| Compound | Space group | Case | measured | Method | Remark | Result |
|---|---|---|---|---|---|---|
| CuAu-ordered Ga2AsSb | P-4m2 | +4.5% uniaxial strain along [001], other dimensions held | - | DFT (PBE) | doubtful | axial stress under uniaxial loading (tensile positive) 3.546 GPa |
| W2Mo2S7Se | Pm, no. 6 | - | - | PET-OMAD-S+D3(BJ) (machine-learned potential) | - | ΔEf -1.01 eV/atom |
| zinc-blende Si0.5Sn0.5 | - | - | - | r2SCAN meta-GGA | doubtful: it includes the strain energy of another functional's geometry | relative total energy (R-3m phase taken as zero) -106.9 meV per atom |
| ZnSnI4 | - | atomically thin sheet | - | HSE06 hybrid DFT | - | calculated band-gap energy 2.37 eV |
| Sc3InGa2N6 | C2/m | C2/m order with 40% unlike pairs | - | WC | doubtful: it includes the strain energy of another functional's geometry | ΔE vs. C2 order -11.81 meV per atom |
| Mn2Fe2PbO8 | P21/c, no. 14 | - | - | PBE+U | - | lattice parameter a 5.716 Å; cell parameter along the b axis 6.759 Å; cell length c 8.946 Å; interaxial angle β in the conventional cell 110.9 degrees |
| Y2Sc3InN6 | Cm | -2.4% biaxial strain in the (001) plane | - | DFT (PBE) | - | hole effective mass mh* harmonically averaged over directions 0.397 m₀; strain energy 18.87 meV per atom; average of the two in-plane principal stresses (tension taken as positive) -9.946 GPa |
| B2 cobalt aluminide | - | (001)-plane biaxial strain: -0.5% | - | DFT (PBE) | without LO-TO splitting | ω_max(Γ) 331 cm⁻¹ |
| HoCoGa4 | Cmcm, no. 63 | - | - | DFT (PBE) | - | lattice parameter a 4.113 Å; cell parameter along the b axis 15.43 Å; cell length c 6.463 Å |
| wurtzite magnesium selenide | P63mc, no. 186 | - | - | PET-OMAD-S+D3(BJ) (machine-learned potential) | - | volume 25.3 A^3/atom |
| AuNiO2 | P63/mmc, no. 194 | uniaxial [1-100] strain of +3%, laterally clamped | - | DFT (PBEsol) | - | calculated band-gap energy 0.00 eV |
| alpha-titanium | P63/mmc, no. 194 | - | - | DFT (PBE) | - | lowest optical-branch frequency at the BZ center (negative for an imaginary mode) 127.1 cm⁻¹ |
| InGaAl2P4 | R3m, no. 160 | - | - | DFT (PBEsol) | - | calculated lowest direct band-gap energy E_dir 1.185 eV |
| ordered Ga0.25Al0.75As | Cm, no. 8 | 42% unlike-species pairs, Cm ordering | - | GFN1-xTB (tight binding) | - | volume 22.2 A^3/atom |
| KLiNb2O6 | R3, no. 146 | -3% biaxial strain parallel to (0001), zero out-of-plane strain | - | DFT (PBE) | doubtful | hole effective mass mh* harmonically averaged over directions 3.008 m₀ |
| Zr3TiS8 | Pmm2 | - | - | r2SCAN meta-GGA | - | crystallographic density Dx 3.287 g/cm³; nearest-neighbor distance averaged over all atoms 2.438 Å; lattice parameter a 3.633 Å; cell parameter along the b axis 10.01 Å; cell length c 8.033 Å; first-shell ⟨d⟩ at the S site 2.751 Å |
| ScIn2AlO6 | P-6m2, no. 187 | - | - | DFT-LDA | - | stiffness matrix element C33 296.9 GPa; stiffness matrix element C44 85.42 GPa; VRH Poisson's ratio 0.325; vL (polycrystal) 7.164 km/s; transverse elastic wave velocity in the polycrystal 3.649 km/s; θD from elastic constants 537.6 K |
| cadmium diarsenide (CdAs2) | I4122, no. 98 | - | band gap = 1.0 eV (tetragonal) | HSE06@PBE | - | calculated band-gap energy 0.90 eV |
| PbSnO2 | - | atomically thin sheet, +1.5% uniaxial strain along the shortest lattice vector | - | revPBE | doubtful | electron affinity χ 3.03 eV |
| Ni2In3 | P-3m1, no. 164 | - | volume = 17.65 Å³/atom (diffraction) | PET-OMat-S (machine-learned potential) | - | volume 18.2 A^3/atom |
| Ga2AlAs3 | P3m1, no. 156 | - | - | GW (G0W0 from PBE) | - | calculated lowest direct band-gap energy E_dir 1.155 eV |
| Pb2ZnN2 | I4/mmm | - | - | DFT (PBE) | doubtful: it includes the strain energy of another functional's geometry | ΔEf 0.59 eV/atom |
| ZrTiO4 | P-4m2 | - | ZrTiO4 (alloy, Pbcn): band gap = 3.65 eV (diffuse reflectance at room temperature) | WC | - | calculated band-gap energy 2.35 eV |
| WSeTe | P63mc, no. 186 | - | - | PBE+SOC | - | calculated lowest direct band-gap energy E_dir 1.099 eV |